DFT results

Task: estimate the PBEsol result for RhPd (space group No. 123).
Answer: density 12.32 g/cm³, mean distance to the nearest neighbour 2.708 Å, lattice constant a 2.722 Å, lattice constant c 3.810 Å and mean distance from the Rh site to its 12 nearest neighbours 2.712 Å

Q: What does PBEsol give for protactinium tetrachloride (PaCl4) (space group No. 141)?
A: The density is 4.814 g/cm³, the mean distance to the nearest neighbour is 2.659 Å, the lattice constant a is 8.295 Å, the lattice constant c is 7.477 Å and the mean distance from the Cl site to its first shell of neighbours is 2.659 Å.
As measured, it has a density of 4.72 g/cm³ (ThCl4 type, body-centred tetragonal, X-ray density, X-ray diffraction) and a = 8.377, c = 7.482 Å (ThCl4 type, body-centred tetragonal, X-ray diffraction).

Task: estimate the PBEsol result for zinc blende gallium phosphide (space group No. 216).
Answer: density 4.156 g/cm³, mean distance to the nearest neighbour 2.355 Å, lattice constant a 5.439 Å and mean distance from the Ga site to its 4 nearest neighbours 2.355 Å
Experimentally, it has a density of 4130 kg/m³ (cubic -43m) and a = 5.45 Å (zincblende, table headed low temperature).

Q: What does PBE give for Ba2Pd4PSi3 (space group No. 99)?
A: The density is 6.713 g/cm³, the mean distance to the nearest neighbour is 2.694 Å, the lattice constant a is 4.437 Å, the lattice constant c is 10.25 Å and the mean distance from the Si site to its 5 nearest neighbours is 2.548 Å.

Q: What does PBEsol give for rock-salt HfN (space group Fm-3m)?
A: The density is 14.05 g/cm³, the mean distance to the nearest neighbour is 2.249 Å, the lattice constant a is 4.497 Å and the mean distance from the Hf site to its 6 nearest neighbours is 2.249 Å.
Experimentally, it has a density of 13.7 g/cm³ and a = 4.525 Å.

Q: What does PBEsol give for MgNi4O8 (space group No. 166)?
A: The density is 4.870 g/cm³, the mean distance to the nearest neighbour is 1.898 Å, the lattice constant a is 5.679 Å, the lattice constant c is 14.18 Å and the mean distance from the Ni site to its 6 nearest neighbours is 1.911 Å.

Q: What does PBE+D3(BJ) give for gallium(II) sulfide (GaS) (space group No. 187)?
A: The density is 3.951 g/cm³, the mean distance to the nearest neighbour is 2.341 Å, the lattice constant a is 3.589 Å, the lattice constant c is 15.34 Å and the mean distance from the S site to its 3 nearest neighbours is 2.341 Å.
Experiment gives GaS (P63/mmc) a density of 3.86 g/cm³ (298 K).

Task: estimate the PBEsol result for K4HgP2 (space group No. 166).
Answer: density 2.849 g/cm³, mean distance to the nearest neighbour 2.891 Å, lattice constant a 5.608 Å and mean distance from the Hg site to its 2 nearest neighbours 2.389 Å
In experiments on it, a = 5.671, c = 26.977 Å (diffraction).

Task: estimate the PBEsol result for ordered Ge1.5Si0.5C (space group No. 194).
Answer: density 5.916 g/cm³, mean distance to the nearest neighbour 2.226 Å, lattice constant a 3.142 Å, lattice constant c 17.73 Å and mean distance from the Ge site to its first shell of neighbours 2.191 Å

Task: estimate the PBE+D3(BJ) result for In2SSeTe (space group No. 160).
Answer: density 6.049 g/cm³, mean distance to the nearest neighbour 2.770 Å, lattice constant a 3.961 Å, lattice constant c 28.39 Å and mean distance from the In site to its 6 nearest neighbours 2.810 Å

Task: estimate the PBEsol result for tin dioxide (SnO2) (space group No. 15).
Answer: density 5.191 g/cm³, mean distance to the nearest neighbour 1.973 Å, lattice constant a 9.759 Å, lattice constant b 5.526 Å, lattice constant c 7.296 Å and β of the conventional cell 101.4 °
As measured, SnO2 (tetragonal, P42/mnm) has a density of 7 g/cm³.

Task: estimate the PBEsol result for Ag4InBi (space group No. 146).
Answer: density 10.40 g/cm³, mean distance to the nearest neighbour 2.922 Å, lattice constant a 5.545 Å, lattice constant c 13.58 Å and mean distance from the Ag site to its first shell of neighbours 2.978 Å

Q: What does PBE give for LiCAF (LiCaAlF6) (space group No. 162)?
A: The density is 2.669 g/cm³, the mean distance to the nearest neighbour is 1.959 Å, the lattice constant a is 5.138 Å and the lattice constant c is 10.23 Å.
Experimentally, LiCaAlF6 (colquiriite, P-31c) has a density of 2.94 g/cm³ (measured specific gravity).

Task: estimate the PBEsol result for BiAs (space group P63mc).
Answer: density 7.027 g/cm³, mean distance to the nearest neighbour 2.787 Å, lattice constant a 4.979 Å, lattice constant c 6.250 Å and shortest distance from Bi to another atom 2.787 Å

Task: estimate the PBE+D3(BJ) result for alpha-SnO (space group P4/nmm).
Answer: density 6.397 g/cm³, mean distance to the nearest neighbour 2.243 Å, lattice constant a 3.838 Å, lattice constant c 4.747 Å and mean distance from the Sn site to its 4 nearest neighbours 2.243 Å
In experiments on SnO (P4/nmm), the density is 6.45 g/cm³ (tP4) and a = 3.79, c = 4.83 Å (romarchite).

Q: What does PBE give for Sr2SnHfO6 (space group No. 123)?
A: The density is 6.704 g/cm³, the mean distance to the nearest neighbour is 2.226 Å, the lattice constant a is 4.139 Å, the lattice constant c is 8.217 Å and the mean distance from the Sn site to its 6 nearest neighbours is 2.060 Å.